{"compound": "ScRbO2", "space_group": "R-3m, #166", "method": "DFT-LDA", "computed band-gap energy [eV]": 3.20}
{"compound": "V5CdC2", "space_group": "Immm", "method": "PET-OMat-S (machine-learned potential)", "remark": "without LO-TO splitting", "highest optical phonon frequency at Γ [cm^-1]": 641}
{"compound": "Sc8AsP3Se4", "space_group": "R-3m", "method": "HSE", "cell volume per atom [Å³/atom]": 19.6}
{"compound": "Al3Cu", "space_group": "P6_3/mmc, #194", "method": "HSE", "remark": "doubtful: it includes the strain energy of another functional's geometry", "E_f [eV per atom]": 0.06}
{"compound": "Al2LiIO6", "space_group": "R3, #146", "method": "BEEF-vdW", "remark": "doubtful: it includes the strain energy of another functional's geometry", "E_f [eV per atom]": -1.91}
{"compound": "ordered In0.5Ga0.5Te", "space_group": "P3m1, #156", "method": "rev-vdW-DF2", "computed band-gap energy [eV]": 0.00}
{"compound": "AlNbC2", "space_group": "P4/mmm", "method": "r²SCAN", "DOS within ~0.2 eV of EF [states/eV per atom]": 0.209, "average vF [10⁵ m/s]": 4.910}
{"compound": "Sr2NiO2Br2", "space_group": "I4/mmm", "system": "spins alternating (110) planes", "method": "r2SCAN+D3(BJ)", "net magnetic moment μ [μ_B/atom]": 0.00}
{"compound": "Fe3Cu3Co2", "space_group": "Pm, #6", "method": "r²SCAN", "cell volume per atom [Å³/atom]": 11.5}
{"compound": "CoSCl", "space_group": "C2/m", "method": "r2SCAN+rVV10", "E_f [eV per atom]": -0.76}
{"compound": "Hf2FeSi2", "space_group": "Immm, #71", "method": "r²SCAN", "density [g/cm3]": 10.16, "mean distance to the closest neighbouring atom [Å]": 2.459, "a-axis lattice constant [Å]": 3.702, "lattice constant b [Å]": 5.106, "c-axis length [Å]": 8.105, "mean distance between the hafnium site and the 15 closest atoms [Å]": 2.998}
{"compound": "Fe2YO", "space_group": "Imma", "system": "-1% uniaxial strain along [010]", "method": "GGA-PBEsol", "a-axis lattice constant [Å]": 4.885, "lattice constant b [Å]": 6.916, "c-axis length [Å]": 6.557, "density [g/cm3]": 6.494, "mean distance to the closest neighbouring atom [Å]": 1.992, "shortest O–X distance (X in the first shell) [Å]": 1.735}
{"compound": "CuPd2Ni3", "space_group": "P-3m1, #164", "system": "3 GPa", "method": "vdW-DF-C09", "cell volume per atom [Å³/atom]": 12.0}
{"compound": "TaSr6O8", "space_group": "Fm-3m, #225", "system": "-2% biaxial strain parallel to (001)", "method": "MS-PBEl", "cell volume per atom [Å³/atom]": 17.7}
{"compound": "MnFe5Cd4", "space_group": "P4/mmm", "method": "DFT-LDA", "cell volume per atom [Å³/atom]": 13.5}
{"compound": "Ca4NiO6", "space_group": "R-3c", "method": "GGA-PBEsol", "elastic stiffness c33 [GPa]": 254.5, "elastic stiffness c44 [GPa]": 68.50, "Poisson's ratio (Voigt–Reuss–Hill average)": 0.267, "longitudinal wave velocity of the polycrystalline aggregate [km/s]": 7.289, "isotropic aggregate VS [km/s]": 4.112, "ΘD (elastic) [K]": 596.7}
{"compound": "FePt3Ni2", "space_group": "P-1", "system": "P-1 order", "method": "r2SCAN+rVV10", "remark": "doubtful: it includes the strain energy of another functional's geometry", "E_f [eV per atom]": -0.17}
{"compound": "Be2Cd3STe4", "space_group": "Cm, #8", "system": "+3% [010]/[100] shear strain", "method": "r²SCAN", "electron band mass [m_e]": 0.17}
{"compound": "Cs6AgAuSe2", "space_group": "P-6m2", "method": "r²SCAN", "hole effective mass (harmonic mean over directions) [m_e]": 2.917}
{"compound": "Bi2Ge2O7", "space_group": "Fd-3m, #227", "system": "uniaxial [001] strain of +2.4%", "method": "GGA-PBEsol", "cell volume per atom [Å³/atom]": 12.1}
{"compound": "Cu3AsSe4", "space_group": "I-42m, #121", "system": "+5.4% [100]/[001] shear strain", "method": "AM05", "computed band-gap energy [eV]": 0.00, "experiment": "unstrained Cu3AsSe4 (I-42m): band gap 0.88 eV (298 K)"}
{"compound": "cadmium(II) iodide (CdI2)", "system": "2D sheet", "method": "DFT-LDA", "average two-dimensional elastic modulus E2D [N/m]": 28.18}
{"compound": "CoTeMoO6", "space_group": "P2_12_12, #18", "method": "rVV10", "remark": "not the ground state", "E_f [eV per atom]": -1.52}
{"compound": "GaSb", "space_group": "Fm-3m", "method": "PET-MAD-S 1.6 (machine-learned potential)", "bulk elastic modulus [GPa]": 55, "experiment": "GaSb (zincblende, F-43m): bulk modulus 56 GPa"}
{"compound": "HfZr2NbSe8", "space_group": "I4/mmm", "method": "AM05", "DOS within ~0.4 eV of EF [states/eV per atom]": 0.762}
{"compound": "m-zirconium dioxide", "method": "rigid-ion Morse (force field)", "cell volume per atom [Å³/atom]": 11.8, "experiment": "volume 11.73 Å³/atom (298 K, diffraction)"}
{"compound": "SiSeO", "space_group": "P3_1, #144", "method": "r²SCAN", "electron band mass [m_e]": 0.48}
{"compound": "PdMnP", "space_group": "P-62m, #189", "system": "↑↑↓", "method": "HSE12s", "net magnetic moment μ [μ_B/atom]": 0.40}
{"compound": "pseudobrookite TiSc2O5", "method": "r²SCAN", "hole effective mass (harmonic mean over directions) [m_e]": 1.418}
{"compound": "ordered In0.875Ga0.125Sb0.625As0.375", "space_group": "P3m1, #156", "system": "8 GPa", "method": "HSE12s", "computed band-gap energy [eV]": 0.00}
{"compound": "kesterite-type CZTSe", "system": "+4.5% [100]/[001] shear strain", "method": "r²SCAN", "mean distance to the closest neighbouring atom [Å]": 2.437, "shortest Zn–X distance (X in the first shell) [Å]": 2.451, "first-shell Zn bond distance (max.) [Å]": 2.477}
{"compound": "ordered Hf0.625Zr0.375N", "space_group": "P2/m, #10", "method": "r²SCAN", "cell volume per atom [Å³/atom]": 11.7}